Computed values

Formula & Symmetry & Method & Result & expt. \\
\hline
In$_2$LuRbI$_6$ & R3 & HSE06 hybrid DFT & calculated smallest direct gap 3.553 eV; Voigt–Reuss–Hill shear modulus 2.34 GPa; VRH Young's modulus 6.50 GPa; elastic constant C$_{11}$ 13.96 GPa; elastic constant C$_{12}$ 11.01 GPa; elastic constant C$_{13}$ 7.59 GPa & - \\
SnBr2 & C2/m & GLLB-SC & calculated smallest direct gap 3.357 eV & SnBr2 (Pnma): band gap 3.4 eV (powder, 300 K, diffuse reflectance) \\
Ge$_3$Si$_3$C$_2$ & Pmm2 & GFN1-xTB (tight binding) & calculated smallest direct gap 0.324 eV & - \\
KSeO$_2$F & P2$_1$/m & MN15 & calculated smallest direct gap 7.202 eV & - \\